| formula | space group | case | functional | remark | result | experiment |
|---|---|---|---|---|---|---|
| GaAl<sub>2</sub>N<sub>3</sub> | I4/mmm | -0.8% biaxial strain in the (001) plane | DFT (r2SCAN) | doubtful | lattice thermal conductivity along the c axis at 300 K 22.56 W/(m K) | - |
| hexagonal delafossite ScCuO<sub>2</sub> | - | -3% uniaxial strain along [1-100], other dimensions held | r2SCAN+D3(BJ)-ATM | - | calculated smallest direct gap 2.533 eV | unstrained ScCuO2 (3-layer polytype, R-3m): optical gap 3.88 eV (powder, UV-vis absorption spectra) |
| Si<sub>3</sub>GeSn<sub>2</sub> | I-4m2 | - | DFT (PBEsol) | - | shear modulus (Hill average) 42.69 GPa; Young's modulus (Hill average) 105.6 GPa; elastic constant C11 129.9 GPa; elastic constant C12 24.00 GPa; elastic constant C13 46.54 GPa | - |
| Sr<sub>4</sub>GeTe<sub>5</sub> | I4/mmm | - | DFT (r2SCAN) | - | formation energy -1.57 eV/atom | - |
| Be<sub>2</sub>SSe | I-42d | at 10 GPa | DFT (PBEsol) | without LO-TO splitting | highest zone-center phonon 701 cm-1 | - |
| rock-salt InSe | Fm-3m | +0.75% biaxial strain in the (001) plane | DFT (r2SCAN) | - | lowest optical phonon at the zone centre (negative if imaginary) 81.21 cm⁻¹ | - |
| Hf<sub>3</sub>In | Pm-3n | at 6 GPa | DFT (r2SCAN) | - | lattice constant a 5.484 Å; density 13.09 g/cm³; mean distance to the nearest neighbour 2.823 Å; mean distance from the Hf site to its 14 nearest neighbours 3.187 Å | - |
| Al<sub>5</sub>P<sub>2</sub>As<sub>3</sub> | I-4m2 | at 1.5 GPa | hybrid DFT (HSE06) | - | calculated band gap 2.09 eV | - |
| CaHgSe<sub>2</sub> | R-3m | - | DFT-LDA | doubtful: it includes the strain energy of another functional's geometry | formation energy -1.00 eV/atom | - |
| Zn<sub>6</sub>S<sub>5</sub>Te | Cm | +1% uniaxial strain along [010] | Stillinger-Weber (force field) | - | energy relative to the unstrained cell 0.815 meV/atom; uniaxial stress, positive in tension 1.220 GPa | - |
| hexagonal Mn3Ge | P63/mmc | -2.25% uniaxial strain along [0001] | HISS | - | magnetic moment 3.26 μB/atom | unstrained Mn3Ge (D0_22, I4/mmm): saturation moment per atom 0.23 μB (298 K, composition Mn3.4Ge) |
| C15 YbCo<sub>2</sub> | - | +1% biaxial strain in the (001) plane | SevenNet-0 (machine-learned potential) | - | lowest optical phonon at the zone centre (negative if imaginary) -62.08 cm⁻¹ | - |
| Ba<sub>2</sub>GaAl<sub>7</sub> | P-4m2 | - | hybrid DFT (HSE06) | - | calculated band gap 0.00 eV | - |
| Ca<sub>2</sub>CdTeO<sub>6</sub> | Fm-3m | - | hybrid DFT (HSE06) | - | calculated band gap 3.54 eV | Ca2CdTeO6 (P21/c): band gap 3.9 eV (powder, diffuse reflectance) |
| MnCo<sub>2</sub>Al | Fm-3m | +1.6% biaxial strain in the (001) plane | DFT (PBEsol) | without LO-TO splitting | highest zone-center phonon 357 cm-1 | - |
| Sc<sub>2</sub>S | P4/nmm | -0.75% biaxial strain in the (100) plane | DFT (r2SCAN) | - | density of states within about 0.2 eV of the Fermi level 0.692 states/eV per atom; energy relative to the unstrained cell 0.870 meV/atom; mean in-plane stress, positive in tension -0.966 GPa | - |
| Fr<sub>2</sub>RhF<sub>5</sub> | P4/mmm | -1% biaxial strain in the (001) plane | DFT (r2SCAN) | - | lattice constant a 6.688 Å; lattice constant c 4.074 Å; density 5.867 g/cm³; mean distance to the nearest neighbour 2.278 Å; shortest distance from Rh to its first shell of neighbours 1.979 Å; longest distance from Rh to its first shell of neighbours 2.037 Å | - |
| RaPtBr<sub>6</sub> | R-3m | - | hybrid DFT (HSE06) | - | formation energy -1.16 eV/atom | - |
| Hg3ZnSe4 | I-42m | - | hybrid DFT (HSE06) | - | calculated band gap 0.36 eV | - |
| CsRb3Se2 | P-4m2 | - | B3PW91 | - | calculated band gap 3.00 eV | - |
| TaAgAl | I4mm | - | DFT (r2SCAN) | - | density of states within about 0.2 eV of the Fermi level 0.457 states/eV per atom; mean Fermi velocity 4.406 10⁵ m/s; Drude plasma energy (mean over directions) 4.279 eV; Drude plasma energy (in the basal plane) 4.519 eV; Drude plasma energy (along c) 3.755 eV; resistivity times mean free path, ρλ (mean over directions) 14.92 10⁻¹⁶ Ω m² | - |
| In<sub>2</sub>Al<sub>5</sub>As<sub>6</sub>Bi | R3m | - | DFT-LDA | - | formation energy -0.31 eV/atom | - |
| KNaCu<sub>2</sub>Se<sub>2</sub> | P-3m1 | -3% biaxial strain in the (0001) plane | DFT-LDA | - | volume 19.9 Å³/atom | - |
| RbTaO<sub>3</sub> | Cmmm | - | SevenNet-0+D3(BJ) (machine-learned potential) | - | formation energy -2.68 eV/atom | - |